{"formula": "C₁₈H₁₀Cl₂P₂", "sg": "P2₁/c, No. 14", "xc": "HSE06+D3", "mass per unit volume [g/cc]": 1.504, "average nearest-neighbour interatomic distance [angstrom]": 1.260, "unit cell dimension a [angstrom]": 14.62, "b [angstrom]": 7.426, "cell length c [angstrom]": 7.326, "β angle of the conventional unit cell [degrees]": 94.48}
{"formula": "MnPd₂PtNi₄", "sg": "P4/mmm, No. 123", "xc": "LDA", "atomic volume [A^3/atom]": 12}
{"formula": "Mo₂CrNbN₄", "sg": "P3̄m1, No. 164", "xc": "HSE06", "ΔHf [eV per atom]": -0.5}
{"formula": "infinite-layer SrCuO₂", "xc": "OFR2", "atomic volume [A^3/atom]": 13}
{"formula": "Sc₃Co₄Zn", "sg": "R3̄m, No. 166", "case": "fixed Sc₃Rh₄Zn cell", "xc": "HLE17", "DOS near EF (about ±0.2 eV) [states/eV per atom]": 0.511}
{"formula": "Pb₄CdTe₅", "sg": "I4/mmm, No. 139", "xc": "BLYP", "calculated band-gap energy [eV]": 0.3}
{"formula": "C6N6O3", "sg": "P21", "case": "+2.25% biaxial strain in the (001) plane", "xc": "r2SCAN+D3(BJ)", "unit cell dimension a [angstrom]": 6.060, "b [angstrom]": 7.678, "cell length c [angstrom]": 8.879, "mass per unit volume [g/cc]": 1.717, "average nearest-neighbour interatomic distance [angstrom]": 1.257, "minimum first-shell distance around O [angstrom]": 1.191, "experiment": "C6N6O3 (P21): a = 6.093, b = 7.504, c = 9.297 Å (293 K, on the paper's own axes)"}
{"formula": "ScHfZr2N4", "sg": "P2/m", "xc": "r2SCAN", "DOS near EF (about ±0.2 eV) [states/eV per atom]": 0.269, "modulus of rigidity (Hill average) [GPa]": 172.5, "isotropic Young's modulus in the Voigt–Reuss–Hill (VRH) scheme [GPa]": 422.2, "Poisson's ratio from the Hill-averaged bulk and shear moduli": 0.224, "vL (polycrystal) [km/s]": 7.707, "polycrystalline transverse sound velocity [km/s]": 4.598}
{"formula": "MnCo7", "sg": "Fm-3m", "xc": "LAK", "DOS near EF (about ±0.2 eV) [states/eV per atom]": 0.551, "electron spin polarization in an energy window around EF [%]": -57.14, "highest spin moment of any atom [μ_B]": 3.278}
{"formula": "MgCd2Zn2O5", "sg": "P1", "xc": "r2SCAN", "me* [m₀]": 0.18}
{"formula": "PbTiO₃", "sg": "Amm2, No. 38", "xc": "AM05", "atomic volume [A^3/atom]": 12, "experiment": "PbTiO3 (P4mm): volume = 12.66 Å³/atom (90 K, diffraction)"}
{"formula": "C14H24Si2", "sg": "C2/m", "xc": "mTASK", "remark": "doubtful", "direction-averaged hole mass mh (harmonic mean) [m₀]": 4.117}
{"formula": "InGaBi₂", "sg": "C2/m, No. 12", "xc": "PBEsol", "ΔHf [eV per atom]": 0.0}
{"formula": "CuGaTeS", "sg": "Cc, No. 9", "xc": "r2SCAN", "calculated Eg^dir [eV]": 0.922}
{"formula": "Ti₃TaMn₄", "sg": "Fmmm, No. 69", "xc": "vdW-DF3-opt1", "remark": "doubtful: it includes the strain energy of another functional's geometry", "ΔE vs. Pmmm order [meV atom⁻¹]": -4.600}
{"formula": "AlGa₃Te₃Se", "sg": "Cm, No. 8", "case": "+1% isotropic strain within the (001) plane", "xc": "HSE06+D3", "calculated Eg^dir [eV]": 1.308, "strain energy [meV atom⁻¹]": 1.733, "average of the two in-plane principal stresses (tension taken as positive) [GPa]": 0.975}